Calculated properties

Within AM05+SOC, VHfS₄ (No. 187) (keeping the WHfS₄ lattice) is found to have a net magnetic moment μ of 0.1 μ_B/atom.
Within r2SCAN+rVV10, TaMoS₃Te (No. 156) (-2% (0001) biaxial strain) (remark: doubtful: a missing or small moment may come from starting with too little spin, or none) is found to have a net magnetic moment μ of 0.0 μ_B/atom.
Within r2SCAN+rVV10, MoCo₂ (No. 227) is found to have a net magnetic moment μ of 1.3 μ_B/atom.
Within r2SCAN meta-GGA, Nb₄Rh₄Bi₃Sb (No. 215) is found to have a net magnetic moment μ of 0.3 μ_B/atom.
MgScCo₃Ni (No. 160) was studied in OFR2, where its net magnetic moment μ equals 0.6 μ_B/atom.
AgCuNi2O4 (P-6m2) was studied in HSE03, where its net magnetic moment μ equals 0.2 μ_B/atom.
Within DFT (PBEsol), Ti2MoNi (Fm-3m) (on the lattice of Ti2MoAl) is found to have a net magnetic moment μ of 0.0 μ_B/atom.
MnFe₂In (No. 225) was studied in DFT-LDA, where its net magnetic moment μ equals 0.5 μ_B/atom.
V2Al3Zn3 (C222) was studied in HSE06 hybrid DFT, where its net magnetic moment μ equals 0.4 μ_B/atom.
MnFe2Si (Fm-3m) (+1.5% uniaxial strain along [001]) was studied in r2SCAN+SOC, where its net magnetic moment μ equals 0.8 μ_B/atom. In experiments on unstrained MnFe2Si (L21, Fm-3m), the saturation moment per atom is 0.44 μB (spontaneous magnetisation at 4.2 or 5 K).
L12-ordered CoPt₃ (+1.5% (001) biaxial strain) was studied in DFT (PBEsol), where its net magnetic moment μ equals 0.7 μ_B/atom. Measurements on unstrained Co0.25Pt0.75 (Pm-3m) find a saturation moment per atom of 0.61 μB.
Within sX-LDA, NbMoSeTe₃ (No. 156) is found to have a net magnetic moment μ of 0.2 μ_B/atom.
LaCo3Cu2 (P6/mmm) was studied in r2SCAN meta-GGA, where its net magnetic moment μ equals 0.7 μ_B/atom.
Pt₃Ni₂Au (No. 123) was studied in HSE06 hybrid DFT, where its net magnetic moment μ equals 0.5 μ_B/atom.
GdFe₂ (No. 227) was studied in mTASK (remark: not the ground state), where its net magnetic moment μ equals 3.7 μ_B/atom. Experiment gives it a saturation moment per atom of 1.309 μB (polycrystal, 5 K, SQUID magnetometry).
CoPdSi (F-43m) (on the lattice of IrPdSi) was studied in PBEsol+SOC, where its net magnetic moment μ equals 0.0 μ_B/atom.
LaMn2Ge2N (Cmmm) was studied in DFT (PBEsol), where its net magnetic moment μ equals 0.0 μ_B/atom.
CeAg2Cd (Fm-3m) was studied in r2SCAN meta-GGA, where its net magnetic moment μ equals 0.3 μ_B/atom.
Within DFT (PBEsol), MnCoZn₄ (No. 123) (-1% [100] uniaxial strain) is found to have a net magnetic moment μ of 0.4 μ_B/atom.
Within r2SCAN+rVV10, Sr₂Fe₂OS₂Cl₂ (No. 139) (-2% [001] uniaxial strain) is found to have a net magnetic moment μ of 0.9 μ_B/atom.
CrCoSe₂ (No. 162) was studied in DFT (PBEsol) (remark: doubtful), where its net magnetic moment μ equals 0.9 μ_B/atom.
Within r2SCAN meta-GGA, CuCoPd₂As₂ (No. 115) is found to have a net magnetic moment μ of 0.2 μ_B/atom.
Within r2SCAN meta-GGA, Cr₂InGaO₆ (No. 6) is found to have a net magnetic moment μ of 0.6 μ_B/atom.
Cs₂AlVTe₄ (No. 5) was studied in DFT-LDA, where its net magnetic moment μ equals 0.2 μ_B/atom.